Simulation summary

Task: estimate the DFT (r2SCAN) result for Hg2Cd2ZnTe5 (I-4m2).
Answer: E_form -0.41 eV/atom

Task: estimate the DFT (r2SCAN) result for trigonal Mn₂AcO₆ (P3̄1m).
Answer: shear elastic modulus 51 GPa and elastic modulus (E) 137 GPa

Q: What does G0W0 from PBEsol give for tetragonal Co₂BaGe₂ (I4/mmm) (start: PBEsol)?
A: The PBEsol+G0W0 quasiparticle lifetime of electrons 2 eV above the Fermi level is 4.2 fs, the electron inelastic mean free path at 2 eV (G0W0 on top of PBEsol) is 2.93 nm, the G0W0/PBEsol hot-hole lifetime at 2 eV is 3.1 fs, the hole IMFP at 2 eV from PBEsol-based G0W0 is 0.5 nm and the electron inelastic mean free path at 5 eV (G0W0 on top of PBEsol) is 1.2 nm.

Q: What does DFT (r2SCAN) give for monoclinic La₂Sr₂O₅ (C2/c)?
A: The total magnetic moment per atom is 0.00 μ_B/atom.

Q: What does isotropic Eliashberg theory in r²SCAN give for β′-ZnAg (Pm3̄m)?
A: The isotropic Migdal–Eliashberg critical temperature is 0.1 K.

Q: What does r²SCAN+rVV10 give for cubic AgY (Pm3̄m)?
A: The calculated energy band gap is 0.00 eV.
Experiment gives AgY (Pm-3m) a band gap of 0 eV (B2 (CsCl type), a metal, no gap).

Task: estimate the a Pourbaix diagram (r²SCAN+U, with tabulated energies of ions and oxides) result for CaMnSiO4 (Pnma) (pH: 7).
Answer: Pourbaix decomposition energy at pH 7 and 1.23 V 0.23 eV/atom, dissolved plus gaseous atom fraction on an O- and H-free basis (pH = 7, E = 1.23 V) 67 % and Pilling–Bedworth ratio for the O-containing solids formed at pH 7 and 1.23 V 0.3

Task: estimate the DFT (r2SCAN) result for orthorhombic In₃Pt₂Sc₃ (Cmcm).
Answer: E_form -0.80 eV/atom

Q: What does DFT (r2SCAN) give for monoclinic Ga₂LiNaSi₄O₁₂ (C2)?
A: The crystal density is 3.81 g/cm3, the decomposition energy ΔE_d (compound minus competing phases) is 10 meV per atom and the cohesive energy E_c is 5.75 eV/atom.

Task: estimate the r²SCAN+rVV10 result for CsAgZrTe3 (Cmc21).
Answer: total magnetic moment per atom 0.00 μ_B/atom

Task: estimate the r²SCAN+rVV10 result for monoclinic MgAg₂SiSe₄ (Pc).
Answer: crystal density 4.90 g/cm3, decomposition energy ΔE_d (compound minus competing phases) 30 meV per atom and cohesive energy E_c 3.57 eV/atom

Q: What does Meep, on r²SCAN give for tetragonal Al₈Fe₄Lu (I4/mmm)?
A: The extinction ratio of the wire grid at 248 nm is 32.5 dB and the wire-grid transmittance T at λ = 248 nm is 47 %.

Task: estimate the r²SCAN+rVV10 result for hexagonal Ni₃KS₃ (P6₃/m).
Answer: total magnetic moment per atom 0.00 μ_B/atom

Task: estimate the r²SCAN+rVV10 result for trigonal Zn₂SrP₂ (P3̄m1).
Answer: LTC in the direction of easiest heat flow at room temperature from the phonon Boltzmann equation at the r2SCAN level 10.25 W/m·K

Task: estimate the DFT (r2SCAN) result for orthorhombic CdCu₂GeSe₂S₂ (Pmn2₁).
Answer: volume 21.4 Å3/atom

Task: estimate the hybrid DFT (HSE06) result for trigonal HgMgSeS (P3m1).
Answer: calculated minimum direct energy gap 1.28 eV

Q: What does DFT (r2SCAN) give for Na3Pd4Ge4 (I-43m)?
A: The E_form is -0.41 eV/atom.

Q: What does DFT (r2SCAN) give for hexagonal Ga₆Pd₄Sr (P6̄m2)?
A: The shear elastic modulus is 34 GPa and the elastic modulus (E) is 92 GPa.

Task: estimate the DFT (r2SCAN) result for orthorhombic AlTi₂HfN (Cmcm).
Answer: volume 14.8 Å3/atom

Task: estimate the DFT (r2SCAN) result for orthorhombic Co₄Hf₃Si₄ (Immm) (spin polarisation off).
Answer: volume 13.6 Å3/atom

Task: estimate the anisotropic Eliashberg theory in PBEsol result for GaMo₂C MAX phase (P6₃/mmc).
Answer: superconducting transition temperature from anisotropic Eliashberg theory 7.2 K
In the lab, it shows a superconducting temperature of 4 K (roughly).

Q: What does hybrid DFT (HSE06) give for orthorhombic InMg₂N (Cmcm)?
A: The calculated energy band gap is 0.00 eV.

Q: What does DFT (r2SCAN) give for rhombohedral Be₃CdS₄ (R3m)?
A: The BTE-calculated LTC along the a axis at room temperature using r2SCAN is 20.37 W/m·K, the b-axis lattice thermal conductivity at room temperature from the Boltzmann transport equation with r2SCAN is 20.37 W/m·K, the lattice thermal conductivity κ_L in the c direction at room temperature from the phonon BTE with the r2SCAN functional is 8.56 W/m·K, the mean free path above which phonons carry half of the heat at room temperature (Boltzmann transport, r²SCAN) is 29.8 nm, the direction-averaged phonon thermal conductivity of the isotopically pure crystal at room temperature from the Boltzmann transport equation with r2SCAN is 17.01 W/m·K and the proportion of heat-carrying phonon scattering due to four-phonon interactions in an r2SCAN BTE calculation at room temperature is 8.0 %.

Q: What does r²SCAN+rVV10 give for kesterite ZnCu₂SiTe₄?
A: The shear elastic modulus is 28 GPa and the elastic modulus (E) is 73 GPa.

Task: estimate the HSE06+D3 result for triclinic SrUO₈Se₂ (P1̄).
Answer: total magnetic moment per atom 0.00 μ_B/atom

Task: estimate the hybrid DFT (HSE06) result for monoclinic LaI₃O₉ (Cc).
Answer: calculated energy band gap 4.59 eV

Task: estimate the r²SCAN+rVV10 result for TaBe2 (Fd-3m).
Answer: incompressibility 176 GPa

Task: estimate the DFT (r2SCAN) result for the (100) surface of Sc3SnN (Pm-3m).
Answer: surface energy 1.19 J m-2

Q: What does DFT (r2SCAN) give for tetragonal CdCuEr₂ (P4/mmm)?
A: The line resistivity at 8 nm linewidth and 300 K (square cross-section, r2SCAN with any spin-orbit coupling correction) is 39.3 μΩ-cm, the Drude relaxation time at room temperature (r2SCAN, with any spin-orbit correction) is 7.8 fs, the phonon contribution to the electrical resistivity at 77 K (Ziman formula) is 6.80 μΩ-cm, the unscreened free-carrier plasma energy (r2SCAN meta-GGA, any SOC correction included) is 4.47 eV, the relative increase in electron-phonon resistivity with temperature at room temperature in r²SCAN (spin-orbit correction included, if any) is 0.342 % per K and the resistivity anisotropy ρ_max/ρ_min (r2SCAN, with any spin-orbit correction) is 1.11.

Q: What does DFT (r2SCAN) give for Al2GeSe (I-42d)?
A: The LTC in the direction of easiest heat flow at room temperature from the phonon Boltzmann equation at the r2SCAN level is 23.03 W/m·K.

Q: What does r²SCAN+rVV10 give for monoclinic Mg₃Te₂S (Cc)?
A: The shear elastic modulus is 15 GPa and the elastic modulus (E) is 41 GPa.

Q: What does phonons at Γ and the response to a field (r²SCAN+rVV10) give for tetragonal Ga₄GeSb₂Te (I4̄2m) (temperature: 600, bands: hse06, carriers: electrons, doping: 19)?
A: The AMSET input static dielectric constant ε_0 is 16.4 and the polar phonon effective energy ħω_eff is 24 meV.